DFT results

Mg2Y (#191)
functional: MACE-MPA-0 (machine-learned potential)
wavenumber of the lowest-lying optical phonon at the Brillouin zone centre (negative if imaginary): 86.55 cm⁻¹

Sr2Ir2GaSi (#99), on the lattice of Sr2Ir2GaGe
functional: r2SCAN meta-GGA
electrical resistivity at 300 K: 33.4 μΩ-cm

Cu3AsSe4 (P-43m)
functional: rMS-RPBEl
near-Fermi-level density of states (DOS, window half-width ≈ 0.2 eV): 0.399 states/eV per atom

geikielite (MgTiO3)
functional: r2SCAN meta-GGA
remark: without LO-TO splitting
highest-frequency Γ mode without LO–TO splitting: 715 cm⁻¹
observed: highest zone-centre phonon 714 cm⁻¹ (powder, 293 K, Raman spectroscopy)

Ti2MoAu (#123)
functional: AM05
E_form: -0.36 eV per atom

PbSnSeTe (#38), -1% biaxial strain in the (010) plane
functional: r²SCAN+rVV10
a: 4.432 Å
b lattice parameter: 4.431 Å
lattice parameter c: 12.08 Å
mass density: 7.453 g/cm^3
mean distance to the closest neighbouring atom: 2.857 Å
shortest Se–X distance (X in the first shell): 2.666 Å

Ti2ZnGe3 (#38), +2% biaxial strain in the (100) plane
functional: DFT (PBEsol)
remark: without LO-TO splitting
highest-frequency Γ mode without LO–TO splitting: 304 cm⁻¹

Ba2CdB2O6 (#12), +3% uniaxial strain along [010]
functional: GW (G0W0@HSE06)
calculated band gap: 5.91 eV

Ti5MoAl2C4 (#164)
functional: r2SCAN meta-GGA
near-Fermi-level density of states (DOS, window half-width ≈ 0.4 eV): 0.330 states/eV per atom

Rh2ZnAl (P4/mmm)
functional: DFT (PBEsol)
E_form: -0.79 eV per atom

CdAl4Sb4Te (#160)
functional: DFT (PBEsol)
volume per atom: 30.0 Å³/atom

A15 Nb3Si (Pm-3n), +1% uniaxial strain along [110], other dimensions held
functional: MS-PBEl
near-Fermi-level density of states (DOS, window half-width ≈ 0.2 eV): 1.316 states/eV per atom
ΔE vs. the undeformed cell: 1.248 meV/atom
uniaxial stress (tension positive): 2.803 GPa

CdRh2In (Fm-3m)
functional: DFT-LDA
E_form: -0.33 eV per atom

Sc3GaAlN5 (R3m)
functional: DFT (PBEsol)
E_form: -1.36 eV per atom

Ti4Cr (I4/m), +3% biaxial strain in the (001) plane, other dimensions held
functional: DFT (PBEsol)
remark: without LO-TO splitting
highest-frequency Γ mode without LO–TO splitting: 246 cm⁻¹

Ta2NiAl3 (#194)
functional: LDA (VWN)
calculated band gap: 0.00 eV